Simulation summary

## SnGe$_3$C$_2$ (P3m1), -1.6% (0001) biaxial strain
r2SCAN meta-GGA results
calculated VBM–CBM gap: 0.00 eV

## HfZrB$_4$ (P6/mmm)
AM05 results
formation enthalpy: -1.10 eV atom⁻¹

## TaW$_5$ (Cmmm)
DFT (PBEsol) results
intrinsic resistivity at 300 K: 4.7 μΩ-cm

## Cd$_4$SSe$_2$Te (R3m)
SevenNet-l3i5 (machine-learned potential) results
bulk modulus K: 59 GPa

## YZr$_4$O$_9$ (P1), at 10 GPa
PET-OMat-S (machine-learned potential) results
remark: without LO-TO splitting
maximum zone-center phonon frequency (no LO-TO splitting): 633 cm-1

## L12 MnNi$_3$ (Pm$\bar{3}$m), +1% strain applied along the [001] axis
DFT (PBEsol) results
remark: without LO-TO splitting
maximum zone-center phonon frequency (no LO-TO splitting): 300 cm-1

## GaIn4As3P2 (R3m)
PET-MAD-S 1.6 (machine-learned potential) results
bulk modulus K: 60 GPa

## HfCu$_4$Al$_3$ (P4/mmm), lattice fixed to that of HfIr$_4$Al$_3$
HSE06 hybrid DFT results
electronic density of states near the Fermi level (within about 0.2 eV): 0.267 states/eV per atom

## NaIn2GaI4 (P2/m), +1.5% uniaxial strain along [001]
DFT (PBEsol) results
volume per atom: 36.4 Å³ per atom

## W$_2$Ta$_2$C$_3$ (C2/m)
PET-OMat-S (machine-learned potential) results
formation enthalpy: -0.33 eV atom⁻¹

## Hf2N (I41/amd)
r2SCAN meta-GGA results
frequency of the lowest Γ-point optical mode (negative values denote imaginary frequencies): 117.0 cm-1

## C$_6$H$_4$ClNO$_2$ (P1), at 4 GPa
rVV10 results
frequency of the lowest Γ-point optical mode (negative values denote imaginary frequencies): 91.75 cm-1

## VAu (Pmma)
r2SCAN meta-GGA results
remark: without LO-TO splitting
maximum zone-center phonon frequency (no LO-TO splitting): 239 cm-1

## bismuth trisulfide (Bi$_2$S$_3$) (P2$_1$/c)
r²SCAN+D3(BJ) results
remark: without LO-TO splitting
maximum zone-center phonon frequency (no LO-TO splitting): 308 cm-1

## CdY2Ag (P4/mmm), +1.2% biaxial strain in the (001) plane
DFT (PBEsol) results
remark: doubtful: differences from other cells or methods may come from unequal k-meshes, smearings or other settings
frequency of the lowest Γ-point optical mode (negative values denote imaginary frequencies): 76.40 cm-1

## Re$_2$CoZn (P4mm), lattice fixed to that of Mn$_2$CoZn
WC results
electronic density of states near the Fermi level (within about 0.2 eV): 0.887 states/eV per atom
Fermi velocity averaged over the Fermi surface: 2.499 10⁵ m/s

## Sc$_2$AlN$_3$ (Immm), +1.2% strain applied along the [010] axis
DFT (PBEsol) results
strain energy per atom: 1.329 meV per atom
σ$_{uniaxial}$ (tensile > 0): 3.571 GPa

## Ba$_2$TaO$_4$ (I4/mmm), at 2 GPa
HSE06 hybrid DFT results
calculated VBM–CBM gap: 0.00 eV

## CdZn2S3 (P3m1), +1.6% biaxial strain in the (11-20) plane
PBE0@PBE results
calculated VBM–CBM gap: 3.13 eV

## Na$_2$LiRhCl$_6$ (R3), +1.6% strain applied along the [0001] axis
DD-r²SCANH results
calculated VBM–CBM gap: 5.67 eV

## Mg3Se2Te (Imm2)
PET-MAD-S 1.6 (machine-learned potential) results
remark: without LO-TO splitting
maximum zone-center phonon frequency (no LO-TO splitting): 296 cm-1

## r-BN (R3m)
rev-vdW-DF2 results
calculated minimum direct band gap: 4.705 eV
lab value: BN (hexagonal (h-BN), P63/mmc): smallest direct gap = 6.45 eV (film, doped, 300 K, photocurrent excitation spectroscopy)

## elpasolite Cs2KAlF6 (Fm-3m)
PET-OMat-S (machine-learned potential) results
volume per atom: 18.4 Å³ per atom

## InAl$_2$As$_2$P (P3m1)
MS2 results
calculated VBM–CBM gap: 1.18 eV